{"compound": "Mo2WNbTa2", "space_group": "Cmm2", "method": "r2SCAN", "volume [Å3/atom]": 16.7}
{"compound": "InNa5Se2S2", "space_group": "P21", "method": "LDA", "m_h* (harmonic average over directions) [m₀]": 0.517}
{"compound": "TaLi7O6", "space_group": "R3", "method": "LDA", "m_h* (harmonic average over directions) [m₀]": 1.125}
{"compound": "B2 MnZn", "space_group": "Pm-3m", "method": "AM05+SOC", "calculated band gap [eV]": 0.00}
{"compound": "antifluorite dilithium sulfide", "space_group": "Fm-3m", "method": "PBE+D3", "frequency of the lowest Γ-point optical mode (negative values denote imaginary frequencies) [cm⁻¹]": 353.0}
{"compound": "InLi2Cl5", "space_group": "I4/m", "method": "PBE", "volume [Å3/atom]": 23.2}
{"compound": "ZrNbO4", "space_group": "P4/mmm", "system": "uniaxial [110] strain of +3.6%", "method": "PBE", "calculated band gap [eV]": 0.00}
{"compound": "WPbO5", "space_group": "Amm2", "method": "MACE-MPA-0 (machine-learned potential)", "remark": "without LO-TO splitting", "highest-frequency Γ mode without LO–TO splitting [cm⁻¹]": 841}
{"compound": "kyanite (Al2SiO5)", "space_group": "P-1", "system": "uniaxial [001] strain of +1%", "method": "rigid-ion Morse (force field)", "strain energy per atom [meV per atom]": 0.779, "uniaxial stress σ (positive in tension) [GPa]": 2.633}
{"compound": "Mn2Ni", "space_group": "I4/mmm", "method": "r2SCAN", "remark": "not the ground state; doubtful: it includes the strain energy of another functional's geometry", "formation energy from the elements [eV per atom]": 0.23}
{"compound": "LiMgN", "space_group": "P42/mmc", "method": "SevenNet-l3i5+D3(BJ) (machine-learned potential)", "formation energy from the elements [eV per atom]": -0.75}
{"compound": "hafnium zirconate", "space_group": "P-4m2", "system": "+2.4% (001) biaxial strain, out-of-plane dimension fixed", "method": "r2SCAN", "strain energy per atom [meV per atom]": 23.11, "mean in-plane stress (negative in compression) [GPa]": 13.61}
{"compound": "CdHg4Te5", "space_group": "I-4m2", "system": "+1.5% biaxial strain in the (100) plane", "method": "HSE06+D3(BJ)", "remark": "doubtful: the step to a band edge, which was taken from another method's bands, may not hold here", "calculated band gap [eV]": 0.00, "measured": "unstrained Hg0.8Cd0.2Te (alloy, F-43m): band gap = 0.16 eV (298 K, optical absorption)"}
{"compound": "MgSb2TiS6", "space_group": "R3", "method": "PBEsol", "calculated band gap [eV]": 0.70}
{"compound": "Li4H4SeSO10", "space_group": "P1", "system": "+0.5% uniaxial strain along [100]", "method": "PBEsol", "strain energy per atom [meV per atom]": -0.013, "uniaxial stress σ (positive in tension) [GPa]": 0.221}
{"compound": "diindium trioxide", "space_group": "R3m", "method": "PBE", "calculated band gap [eV]": 0.64, "measured": "In2O3 (Ia-3): band gap = 2.61 eV"}
{"compound": "ZnCuO2", "space_group": "P-6m2", "method": "PBE+U", "remark": "doubtful", "total magnetic moment per atom [μB per atom]": 0.00}
{"compound": "PtTiSi", "space_group": "Pnma", "method": "PBE", "B_0 [GPa]": 189}
{"compound": "Bi2MnFeO6", "space_group": "P4/mmm", "system": "at 8 GPa", "method": "PBE", "density of states N(E) averaged over approximately E_F ± 0.2 eV [states/eV per atom]": 0.354, "spin polarization near the Fermi level [%]": -42.99, "maximum atom-resolved spin moment [Bohr magnetons]": 3.123}
{"compound": "TiSr2N2Br2", "space_group": "I4/mmm", "system": "pressurized to 15 GPa", "method": "PBE", "volume [Å3/atom]": 17.0}
{"compound": "ZrHfS4", "space_group": "P2/m", "system": "[010]–[100] shear strain: +4.5%", "method": "PBE+D3(BJ)", "remark": "without LO-TO splitting", "highest-frequency Γ mode without LO–TO splitting [cm⁻¹]": 329}
{"compound": "Sn3Cu6Ag6Sb", "space_group": "Pmm2", "system": "(001)-plane biaxial strain: -3%", "method": "LDA", "remark": "doubtful", "density of states N(E) averaged over approximately E_F ± 0.4 eV [states/eV per atom]": 0.249}
{"compound": "copper monofluoride", "space_group": "I4/mmm", "method": "rev-vdW-DF2", "volume [Å3/atom]": 11.9}
{"compound": "Ga4TeSeS2", "space_group": "P3m1", "method": "PBE+D3(BJ)", "frequency of the lowest Γ-point optical mode (negative values denote imaginary frequencies) [cm⁻¹]": 19.67}
{"compound": "HfMn3Fe3SiGe5", "space_group": "P2", "system": "-1.6% biaxial strain in the (100) plane", "method": "PBEsol", "volume [Å3/atom]": 12.8}
{"compound": "Ga2In2SSe3", "space_group": "R3m", "method": "PBE+D3(BJ)", "calculated min. direct gap [eV]": 0.392}
{"compound": "L11 CuNi", "method": "PBEsol", "volume [Å3/atom]": 10.8}
{"compound": "PbHfSrBaO6", "space_group": "F-43m", "method": "PBEsol", "calculated density [g/cm3]": 8.006, "average nearest-neighbor distance [Å]": 2.240, "a [Å]": 8.369, "average distance from the Pb site to its 6 nearest neighbors [Å]": 2.136}
{"compound": "SnCo2Hf2", "space_group": "P4/mbm", "method": "PBE", "volume [Å3/atom]": 16.7}
{"compound": "PbRb2O3", "space_group": "Cmcm", "system": "uniaxial [100] strain of +1.6%", "method": "PBE+D3", "volume [Å3/atom]": 21.3, "measured": "unstrained PbRb2O3 (Cmc21): volume = 20.34 Å³/atom (diffraction)"}
{"compound": "A15 V3Ge", "system": "(001)-plane biaxial strain: -1.5%", "method": "LDA", "density of states N(E) averaged over approximately E_F ± 0.2 eV [states/eV per atom]": 1.262, "strain energy per atom [meV per atom]": 1.357, "mean in-plane stress (negative in compression) [GPa]": -3.386}
{"compound": "titanium orthosilicate", "space_group": "Cmmm", "system": "(010)-plane biaxial strain: +0.8%", "method": "HSE06", "calculated min. direct gap [eV]": 2.597}